crystal, symmetry, case, experiment, theory, result
In₂SnTe, I4̄2d, -, -, HSE, theoretical widest band gap in the vicinity of the Fermi level 0.244 eV; theoretical HOMO-LUMO energy gap ΔEHL 0.244 eV
Cd₃STe₂, P1, "Cl_{Te} (site 2 of 4), on 1 of 8 sublattice sites", -, GGA-PBEsol, theoretical widest band gap in the vicinity of the Fermi level 0.353 eV; theoretical HOMO-LUMO energy gap ΔEHL 0.000 eV
alpha′-Ga₂S₃, Cc, "Bi_{S} (site 2 of 3), on 1 of 18 sublattice sites", "undoped Ga2S3 (monoclinic, Cc): band gap 3.05 eV (single crystal, 300 K, thermoreflectance)", r²SCAN, theoretical widest band gap in the vicinity of the Fermi level 0.469 eV; theoretical HOMO-LUMO energy gap ΔEHL 0.469 eV
KBi₂NbO₆, "C2/c, #15", "substitutional Rb on the K site, 1 in 4", -, HSE, theoretical widest band gap in the vicinity of the Fermi level 3.178 eV; theoretical HOMO-LUMO energy gap ΔEHL 3.178 eV
MgGaAlO4, C2/m, "neutral O vacancy (next to 1 Al, 1 Ga and 2 Mg), 42-atom cell", -, HSE, theoretical widest band gap in the vicinity of the Fermi level 4.196 eV; theoretical HOMO-LUMO energy gap ΔEHL 4.196 eV
Mo3S3Se2Te, P1, "neutral S vacancy (site 2 of 3), 36-atom cell", -, HSE06+D3(BJ), theoretical widest band gap in the vicinity of the Fermi level 0.888 eV; theoretical HOMO-LUMO energy gap ΔEHL 0.888 eV
Sr₂Ti₃O₈, C2/m, "Ta_{Ti} (site 2 of 2), on 1 of 6 sublattice sites", -, HSE, theoretical widest band gap in the vicinity of the Fermi level 3.309 eV; theoretical HOMO-LUMO energy gap ΔEHL 0.507 eV; total magnetic moment per cell 1 μB; maximum local spin moment 0.688 μB
Al₈P₇As, Pm, -, -, r²SCAN, theoretical widest band gap in the vicinity of the Fermi level 1.758 eV; theoretical HOMO-LUMO energy gap ΔEHL 1.758 eV
Mg₃CdZn₂Se₆, Cm, "neutral Cd_{Zn} (site 2 of 2), 36-atom simulation cell", -, DFT-LDA, theoretical widest band gap in the vicinity of the Fermi level 1.313 eV; theoretical HOMO-LUMO energy gap ΔEHL 1.313 eV
InGa3P4, Amm2, "Te substituting for P (next to 4 Ga), 1 in 16", -, r2SCAN+SOC, theoretical widest band gap in the vicinity of the Fermi level 1.418 eV; theoretical HOMO-LUMO energy gap ΔEHL 0.000 eV
In2Si2O7, C2/m, -, -, DD-PBE0, theoretical widest band gap in the vicinity of the Fermi level 6.061 eV; theoretical HOMO-LUMO energy gap ΔEHL 6.061 eV
wurtzite InN, P63mc, -, band gap 0.7 eV (approximate), HSEsol, theoretical widest band gap in the vicinity of the Fermi level 0.629 eV; theoretical HOMO-LUMO energy gap ΔEHL 0.629 eV